First-principles data

Mg<sub>5</sub>Ag<sub>4</sub> (I4/mmm) by r2SCAN → net magnetic moment 0.00 μB/atom
Pb<sub>23</sub>MgO<sub>24</sub> (Amm2) by HSE06+D3 → theoretical band gap with spin-orbit coupling 1.84 eV, density 9.43 g/cm³, energy above competing phases 32 meV/atom
spinel zinc chromite by r²SCAN+rVV10 → formation energy -2.32 eV/atom; vs experiment: formation enthalpy = -1554 kJ/mol (298 K)
Sm2Fe15Co2 (Cm) by r2SCAN → shear modulus 60 GPa, Young's modulus 157 GPa
tetragonal sodium thiophosphate (P-42<sub>1</sub>c) by HSE06 → theoretical least direct gap 3.37 eV; vs experiment: band gap = 4.05 eV (powder, UV-vis diffuse reflectance)
Sm<sub>2</sub>Cu<sub>5</sub>Al<sub>5</sub> (Pmmm) by r2SCAN → elongation of the equilibrium shape 1.15, flatness of the equilibrium shape 1.024, mean surface energy of the equilibrium shape 1.57 J/m², formation energy of a 5 nm particle -0.283 eV per atom, sphericity of the equilibrium shape 0.96
Ag<sub>2</sub>HgSiSeS<sub>3</sub> (Cm) by evGW0 → theoretical band gap 1.57 eV
YGa<sub>2</sub> (P6/mmm) by r2SCAN → elongation of the equilibrium shape 1, flatness of the equilibrium shape 1.09, mean surface energy of the equilibrium shape 1.15 J/m², formation energy of a 5 nm particle -0.577 eV per atom, sphericity of the equilibrium shape 0.91, share of the equilibrium shape on {0001} 0.0 %
Tl2TeS3 (Pnma) by r²SCAN+rVV10 → volume 27.2 Å³/atom; vs experiment: volume = 27.41 Å³/atom (293 K, diffraction)
SbO<sub>2</sub>(CH<sub>4</sub>N<sub>2</sub>)(CH<sub>5</sub>PO<sub>3</sub>N<sub>2</sub>)<sub>3</sub>(OH) (P1) by HSE06+D3 → net magnetic moment 0.00 μB/atom
Mg<sub>2</sub>Al<sub>2</sub>Se<sub>4</sub>S (P3m1) by r²SCAN+rVV10 → formation energy -1.26 eV/atom
LiCu<sub>3</sub> (I4/mmm), (112) surface by the study of adsorption in HSE06+D4 (starting from r²SCAN's structures) → adsorption energy of H by HSE06+D4 -0.59 eV, adsorption energy of S by HSE06+D4 -1.92 eV, adsorption energy of H less that of S by HSE06+D4 1.33 eV